Computed values

Ga3NPAs (P3m1) by PBE => theoretical band gap 0.00 eV
orthorhombic ordered Mg0.75Zn0.25S0.75Se0.25 (Pmm2, no. 25), -2% biaxial strain in the (001) plane by WC => average volume per atom 22.5 Å3/atom
KCdCO3F (P-6m2) by PBE (remark: without LO-TO splitting) => top zone-centre optical mode 1415 cm-1 [measured: highest zone-centre phonon 1432 cm⁻¹ (powder, FTIR absorption in KBr)]
monoclinic La4Y2O9 (C2/m, no. 12), +0.8% biaxial strain in the (001) plane by PBE => average volume per atom 15.8 Å3/atom
FePtPdNi (Pmmm), +2% uniaxial strain along [010] by r²SCAN => theoretical band gap 0.00 eV
hexagonal NbSiC2 (P6_3mc, no. 186), -2.4% uniaxial strain along [11-20], other dimensions held by PET-OMat-S (machine-learned potential) => ΔE vs. the undeformed cell 7.176 meV/atom, stress along the uniaxial loading direction (positive for tension) -8.003 GPa
monoclinic NbWS3Se (C2/m, no. 12), -0.75% biaxial strain in the (100) plane by PBE+D3(BJ) => average volume per atom 18.4 Å3/atom
cubic CuSO4 (F-43m, no. 216) by MACE-MPA-0 (machine-learned potential) => average volume per atom 20.4 Å3/atom [measured: CuSO4 (Pnma): volume 11.30 Å³/atom (diffraction)]
tetragonal YAg2 (I4/mmm, no. 139) by PBE => density of states within about 0.2 eV of the Fermi energy 0.428 states/eV per atom, mean magnitude of the group velocity on the Fermi surface 5.567 10⁵ m/s
Heusler VFe2Si, on the lattice of MnFe2Si by PBEsol => ⟨dNN⟩ 2.391 Å, average of the 8 shortest interatomic distances from the V site 2.391 Å
orthorhombic Ga2AlN3 (Immm, no. 71), -2% uniaxial strain along [100] by HSE06@PBE => theoretical minimum direct band gap 2.751 eV [measured: Ga2AlN3 (alloy, P63mc): band gap 4.09 eV (film, photoluminescence peak)]
tetragonal Ta2WMo2 (I4mm, no. 107), -1.5% biaxial strain in the (001) plane by PBEsol => average volume per atom 15.9 Å3/atom
rhombohedral ordered Sc0.5In0.5N (R-3m, no. 166), -2.4% biaxial strain in the (0001) plane by LDA (remark: without LO-TO splitting) => top zone-centre optical mode 623 cm-1
trirutile-type Li2MoF6 (P42/mnm) by MACE-MPA-0 (machine-learned potential) => average volume per atom 12.0 Å3/atom [measured: volume 11.21 Å³/atom (diffraction)]
Ti3C2F (P-4m2), +3.38% shear strain between [100] and [001] by PBE (remark: doubtful: this method may have relaxed the cell to another structure than the given one) => density of states within about 0.2 eV of the Fermi energy 0.636 states/eV per atom, ΔE vs. the undeformed cell -1.408 meV/atom, τ_shear -3.037 GPa
monoclinic MoP2 (C2/m, no. 12) by PBE => average volume per atom 14.7 Å3/atom